DFT results

formula	space group	system	lab value	method	volume [Å³ per atom]
Ga$_2$Se$_2$Te	I4$_1$md, no. 109	ε$_{biax}$ = -1.5% in the (001) plane	unstrained Ga2Se2Te (I41md): volume = 28.26 Å³/atom (diffraction)	MACE-MPA-0 (machine-learned potential)	29
AuBaP	P-6m2, no. 187	-	-	r²SCAN	26
AuSmGe	Cmc2$_1$, no. 36	-	-	PBEsol	22
AlAgPtY$_3$Mg$_3$	P-6, no. 174	-	-	PBEsol	22
Zr$_6$GeP$_2$	P-62m, no. 189	-	-	PBEsol	19
Ti$_2$VSi$_3$C$_6$	P3m1, no. 156	at 2 GPa	-	PET-OMat-S (machine-learned potential)	12
CsIBr	C2/m, no. 12	50% unlike-species pairs, C2/m ordering	-	HSE06	53
SnAlFe	I4mm, no. 107	-	-	PBEsol	15